Computed values

Calculations on Nb2TaC3 [P4/nmm] with PBEsol yield an intrinsic resistivity at 300 K of 18.3 μΩ·cm. With PET-MAD-S 1.6 (machine-learned potential), we obtain for Cu8SF6 [R-3] an E_form of -0.98 eV per atom. Calculations on ScPt2Ga [P63/mmc] with PET-MAD-S 1.6 (machine-learned potential) yield an E_form of -1.13 eV per atom. Calculations on Ag2CuTa4 [Cmmm] with WC yield a DOS within ~0.2 eV of E_F of 0.807 states/eV per atom. With PET-OMat-S (machine-learned potential), we obtain for CdZnSSe [Cm] a mean atomic volume of 24.8 Å^3/atom. With r2SCAN, we obtain for In5N2As2Sb [R3m] a mean atomic volume of 23.9 Å^3/atom. With PET-OMAD-S (machine-learned potential), we obtain for FeB [P-6m2] (biaxial ε_∥ = +0.75%, (11-20) plane) (remark: without LO-TO splitting) a highest optical phonon frequency at Γ of 652 cm^-1. Calculations on SnCuNa2Cl6 [R3] with PET-MAD-S 1.6 (machine-learned potential) yield a wavenumber of the lowest-lying optical phonon at the Brillouin zone centre (negative if imaginary) of 72.11 cm^-1. With r2SCAN, we obtain for NbHf2CN2 [I4mm] a DOS within ~0.2 eV of E_F of 0.292 states/eV per atom, an intraband plasma frequency ω_p (isotropic average) of 6.567 eV, a Drude ħω_p (ab-plane component) of 7.687 eV, a Drude plasma energy ħω_p along the c axis of 3.347 eV, a direction-averaged resistivity scaling figure of merit (ρ_0λ) of 9.299 10⁻¹⁶ Ω m² and an ab-plane ρ × λ of 7.028 10⁻¹⁶ Ω m². With PBEsol+DMFT, we obtain for Ta2WNbSi4 [Pmm2] a largest lasting magnetic moment of any d shell in the paramagnetic regime of 0.078 Bohr magnetons, a largest instantaneous d-shell magnetic moment of 1.721 Bohr magnetons and a quasiparticle mass enhancement of 1.023. Calculations on IrSrO6I [P312] with DD-RSH-CAM yield a computed minimum direct band gap of 4.279 eV. With HSE03, we obtain for ordered Mg0.5Cd0.5Sc [Fm-3m] a mean atomic volume of 22.5 Å^3/atom. Calculations on AlZnPS [R3m] with PET-OMat-S (machine-learned potential) (remark: without LO-TO splitting) yield a highest optical phonon frequency at Γ of 440 cm^-1. Calculations on Mn2CaAs2 [P-3m1] (biaxial ε_∥ = +2%, (0001) plane) with SevenNet-l3i5 (machine-learned potential) (remark: not the ground state; without LO-TO splitting) yield a highest optical phonon frequency at Γ of 237 cm^-1. Calculations on ordered Ba0.5Ca0.5AgAs0.5P0.5 [C2/m] with HISS+SOC yield a hole conductivity effective mass (directional harmonic mean) of 0.126 m_e and a ΔE_mix vs. P-3m1 BaCaAg2As2 and P-3m1 BaCaAg2P2 of 1.931 meV atom⁻¹. Calculations on GaB3AsBi3 [Cm] with LDA yield a DOS within ~0.4 eV of E_F of 0.051 states/eV per atom. Calculations on Sn6Se2Te3S [C2] with SevenNet-l3i5 (machine-learned potential) yield a wavenumber of the lowest-lying optical phonon at the Brillouin zone centre (negative if imaginary) of -46.14 cm^-1. Calculations on BaNiF6 [R-3m] (+2% uniaxial strain along [1-100]) with vdW-DF3-opt2 yield a mean atomic volume of 13.6 Å^3/atom. With AM05, we obtain for ScGa2N3 [Imm2] a CBM effective mass of 0.30 m_e. With SevenNet-l3i5 (machine-learned potential), we obtain for Al2Co [Fm-3m] a mean atomic volume of 14.8 Å^3/atom. Calculations on Mo2N [P-31m] with SCAN+rVV10 yield a mean atomic volume of 12.1 Å^3/atom. In the lab, Mo2N (I41/amd) shows a volume of 11.76 Å³/atom (diffraction). Calculations on LaInO3 [P63/mmc] (+2.4% biaxial strain in the (0001) plane, other dimensions held) with WC yield a computed minimum direct band gap of 2.165 eV. Calculations on MgZrRhCu [F-43m] with LDA yield a DOS within ~0.2 eV of E_F of 0.716 states/eV per atom, a mean carrier speed at the Fermi energy of 4.590 10⁵ m/s, a G_VRH of 43.63 GPa, a Hill Young's modulus E_H of 118.9 GPa, a c11 of 179.6 GPa and a c12 of 127.0 GPa. Calculations on Lu2MgSiO6 [I4/m] with HSE06 yield a mean atomic volume of 10.0 Å^3/atom. Calculations on GaAl2As2Bi [Cm] (in the GaAl2As2Sb lattice) with ωB97X yield a computed energy gap of 5.19 eV. With TASK, we obtain for SnScIO6 [P312] (biaxial ε_∥ = +2.4%, (0001) plane) a computed energy gap of 1.74 eV. With PBEsol, we obtain for Ba2AuSb [P4/mmm] a mean atomic volume of 33.5 Å^3/atom. Calculations on V2Pt3Ir3 [P-6m2] with HSE12s yield a computed energy gap of 0.00 eV. Calculations on LiNaSO4 [I-4] with HSE06 yield a computed energy gap of 7.39 eV. With PET-OMat-S (machine-learned potential), we obtain for Co4NiPtGa6 [I4/mmm] (at 5 GPa) (remark: without LO-TO splitting) a highest optical phonon frequency at Γ of 285 cm^-1. Calculations on GaCuLu [P63/mmc] with r²SCAN+SOC yield an E_form of -0.55 eV per atom. With MACE-MPA-0 (machine-learned potential), we obtain for rock-salt ZrN [Fm-3m] (biaxial ε_∥ = -2.4%, (111) plane) a wavenumber of the lowest-lying optical phonon at the Brillouin zone centre (negative if imaginary) of 430.1 cm^-1.